Simulation summary

cubic NbWCo4 [F-43m, no. 216]; PBE; density of states within about 0.2 eV of the Fermi energy 1.686 states/eV per atom; near-E_F spin polarization -6.72 %; largest local magnetic moment (spin contribution) 0.169 μ_B
orthorhombic TiV3O8 [Pmm2, no. 25]; PW91; largest local magnetic moment (spin contribution) 1.023 μ_B
rhombohedral Ga7Te10 [R32, no. 155], at 4 GPa; PBEsol; mean atomic volume 27.4 A^3/atom; vs experimental value: Ga7Te10 (R32) at ambient pressure: volume 31.10 Å³/atom (diffraction)
orthorhombic MnCoNi6 [Pmm2, no. 25], uniaxial [001] strain of +4.5%; MEAM (force field); strain energy E_s 14.93 meV atom⁻¹; uniaxial stress (tension positive) 9.231 GPa
CsRbSiBrI5 [Imm2], +2.4% biaxial strain in the (001) plane, other dimensions held; SevenNet-0 (machine-learned potential); strain energy E_s 2.562 meV atom⁻¹; mean in-plane normal stress in the tension-positive convention 0.364 GPa
tetragonal Ca2TiVO6 [P4/mmm, no. 123]; PBEsol; a 3.796 Å; length of lattice vector c 7.614 Å; density 4.161 g/cm³; mean nearest-neighbour distance 2.048 Å; min. Ti–1NN distance 1.898 Å; longest Ti bond length in the first coordination shell 1.932 Å
hexagonal ordered W0.5Mo0.5S2 [P-6m2, no. 187], -2% (0001) biaxial strain; HSE06; calculated E_gap 1.41 eV; vs experimental value: unstrained W0.5Mo0.5S2 (alloy, P63/mmc): band gap 1.4 eV (photoluminescence at ambient conditions)
monoclinic NiVSbO6 [Cc, no. 9]; PBEsol (remark: not the ground state); average Sb-site bond length (4 nearest neighbors) 1.911 Å
rhombohedral Na2Li2OTe [R-3m, no. 166]; MACE-MPA-0 (machine-learned potential); second-order elastic constant C11 0.33 GPa; second-order elastic constant C12 40.51 GPa; second-order elastic constant C13 25.90 GPa; second-order elastic constant C33 56.33 GPa; second-order elastic constant C44 22.90 GPa
monoclinic ordered NbAs0.5P0.5 [Pc, no. 7], uniaxial [001] strain of +1.5%; PBEsol; calculated E_gap 0.00 eV
Sr2LaRuO6 [R-3], +3% biaxial strain in the (11-20) plane; LDA (VWN); total magnetic moment per atom 0.30 μ_B/atom
BiFeO3 [P4mm]; rev-vdW-DF2; a 3.715 Å; length of lattice vector c 4.749 Å; density 7.926 g/cm³; mean nearest-neighbour distance 1.995 Å; min. Fe–1NN distance 1.854 Å; longest Fe bond length in the first coordination shell 1.969 Å; vs experimental value: BiFeO3 (rhombohedral R3c): density 8.33 g/cm³ (powder, X-ray density, XRD Rietveld)
rhombohedral AlBN2 [R3m, no. 160]; RPBE (remark: doubtful: it includes the strain energy of another functional's geometry); formation energy per atom -0.77 eV atom⁻¹
tetragonal MgPbZn2Te4 [P-4m2, no. 115]; PBE; lowest zone-centre optic mode frequency (negative when imaginary) 14.30 cm⁻¹
RbNaLi2Cl6 [Pmm2], at 4.5 GPa; PBE+D3; calculated E_gap 0.00 eV
trigonal InAl2N2As [P3m1, no. 156]; PW91; mean atomic volume 16.5 A^3/atom